When Ge5SiN8 (space group F-43m, no. 216) is calculated with PBE, the length of lattice vector a is 8.225 Å, the calculated density is 6.008 g/cm3 and the mean nearest-neighbour distance is 1.899 Å.

We ran PBE+D3(BJ) on HfTiI8 (space group P2, no. 3) (-0.5% uniaxial strain parallel to [100]) and found that its length of lattice vector a is 6.855 Å, its unit-cell parameter b is 8.252 Å, its length of lattice vector c is 7.043 Å, its calculated density is 5.437 g/cm3, its mean nearest-neighbour distance is 2.706 Å and its shortest bond length from Ti to its first coordination sphere is 2.579 Å.

When La2O3 (P-3m1) is measured, a = 3.938, c = 6.136 Å (P-3m1, 298 K) and the density is 6.565 g/cm³ (hexagonal). When A-type La2O3 is calculated with PBEsol, the length of lattice vector a is 3.905 Å, the length of lattice vector c is 6.036 Å, the calculated density is 6.788 g/cm3 and the mean nearest-neighbour distance is 2.418 Å.

Experiment gives unstrained SiO2 (cristobalite, P41212) a density of 2.26 g/cm³ (X-ray density, phase in fly ash sintered at 1200 C, X-ray diffraction). Experiment gives unstrained SiO2 (α-cristobalite, P41212) a = 4.969, c = 6.925 Å. When cristobalite SiO2 (space group P41212, no. 92) (+1% isotropic strain within the (110) plane) is calculated with LDA, the length of lattice vector a is 4.960 Å, the length of lattice vector c is 6.911 Å, the calculated density is 2.347 g/cm3, the mean nearest-neighbour distance is 1.609 Å, the shortest bond length from O to its first coordination sphere is 1.609 Å and the maximum distance from O to its first-shell neighbors is 1.610 Å.

When W3MoSe4Te4 (space group P3m1, no. 156) is calculated with rev-vdW-DF2, the length of lattice vector a is 3.416 Å, the length of lattice vector c is 27.20 Å, the calculated density is 8.900 g/cm3 and the mean nearest-neighbour distance is 2.629 Å.

When MgHf2Zr (space group Pmm2, no. 25) is calculated with PBEsol, the length of lattice vector a is 3.094 Å, the unit-cell parameter b is 15.20 Å, the length of lattice vector c is 5.474 Å, the calculated density is 9.144 g/cm3 and the mean nearest-neighbour distance is 3.068 Å.

When Cd3VRhO6 (space group P-1, no. 2) is calculated with PBE+U, the length of lattice vector a is 5.655 Å, the unit-cell parameter b is 7.223 Å and the length of lattice vector c is 8.190 Å.

In the lab, LiGeNbO5 (Pnma) shows a = 7.738, b = 6.706, c = 7.512 Å (diffraction, on the paper's own axes). We ran PBE on LiGeNbO5 (space group Pnma, no. 62) (-0.5% uniaxial strain parallel to [100]) and found that its length of lattice vector a is 7.820 Å, its unit-cell parameter b is 6.775 Å, its length of lattice vector c is 7.620 Å, its calculated density is 4.154 g/cm3, its mean nearest-neighbour distance is 1.811 Å and its shortest bond length from O to its first coordination sphere is 1.760 Å.

We ran PBEsol on WCo3PtNi3 (space group P-4m2, no. 115) and found that its length of lattice vector a is 3.573 Å, its length of lattice vector c is 7.191 Å, its calculated density is 13.24 g/cm3 and its mean nearest-neighbour distance is 2.506 Å.

Experiment gives unstrained Mo4GaSe8 (F-43m) a = 10.16 Å (diffraction). When Mo4GaSe8 (space group F-43m) (+0.5% biaxial strain in the (111) plane) is calculated with PBEsol (remark: doubtful: the cells may differ in a second way, such as a distortion that only some of them made, so their differences needn't come from the stated change), the length of lattice vector a is 10.12 Å, the calculated density is 6.960 g/cm3, the mean nearest-neighbour distance is 2.437 Å, the shortest bond length from Ga to its first coordination sphere is 2.411 Å, the maximum distance from Ga to its first-shell neighbors is 2.412 Å and the strain component in the direction normal to (111) is -1.040 %.

We ran PBE+U on Tl2CrI6O18 (space group R-3) and found that its length of lattice vector a is 11.59 Å and its length of lattice vector c is 11.67 Å.

When Co2Pt2PdNi (space group C2/m, no. 12) (at a pressure of 3 GPa) is calculated with PBE, the length of lattice vector a is 8.241 Å, the unit-cell parameter b is 3.797 Å, the length of lattice vector c is 5.276 Å, the calculated density is 14.13 g/cm3, the mean nearest-neighbour distance is 2.619 Å and the shortest bond length from Ni to its first coordination sphere is 2.636 Å.

We ran rev-vdW-DF2 on PtSnV2Se8 (space group P3m1) (+1% biaxial strain in the (0001) plane) and found that its length of lattice vector a is 3.684 Å, its length of lattice vector c is 22.75 Å, its calculated density is 6.505 g/cm3, its mean nearest-neighbour distance is 2.580 Å, its shortest bond length from Se to its first coordination sphere is 2.514 Å and its maximum distance from Se to its first-shell neighbors is 2.702 Å.

Experiment gives BaCuF4 (Cmc21) a = 4.476, b = 13.972, c = 5.551 Å (diffraction, on the paper's own axes). We ran PBEsol on BaCuF4 (space group Cmc21) (-1% uniaxial strain along [001]) and found that its length of lattice vector a is 4.331 Å, its unit-cell parameter b is 14.00 Å, its length of lattice vector c is 5.536 Å, its calculated density is 5.479 g/cm3, its mean nearest-neighbour distance is 2.085 Å and its shortest bond length from Cu to its first coordination sphere is 1.923 Å.

As measured, PbBiO2Cl (Cmcm) has a = 5.627, b = 12.425, c = 5.575 Å (diffraction, on the paper's own axes). As measured, unstrained PbBiO2Cl (perite, Cmcm) has a density of 8.24 g/cm³ (X-ray cell). We ran PBEsol on PbBiO2Cl (space group Cmcm, no. 63) (-3% isotropic strain within the (100) plane) and found that its length of lattice vector a is 5.699 Å, its unit-cell parameter b is 11.88 Å, its length of lattice vector c is 5.401 Å, its calculated density is 8.785 g/cm3, its mean nearest-neighbour distance is 2.443 Å and its shortest bond length from Cl to its first coordination sphere is 3.157 Å.

In the lab, unstrained SnO (P4/nmm) shows a = 3.799, c = 4.841 Å (diffraction) and a density of 6.3 g/cm³. When tetragonal SnO (+1.6% uniaxial strain parallel to [001]) is calculated with PBE+D3(BJ), the length of lattice vector a is 3.834 Å, the length of lattice vector c is 4.824 Å, the calculated density is 6.310 g/cm3, the mean nearest-neighbour distance is 2.244 Å, the shortest bond length from Sn to its first coordination sphere is 2.244 Å and the maximum distance from Sn to its first-shell neighbors is 2.244 Å.